We ran PBEsol on MgCN2 (No. 166) and found that its cell volume per atom is 10.8 Å³ per atom.
In the lab, ZrSiO4 (I41/a) shows a volume of 10.09 Å³/atom (diffraction). We ran PET-OMAD-S (machine-learned potential) on reidite (ZrSiO4) and found that its cell volume per atom is 9.8 Å³ per atom.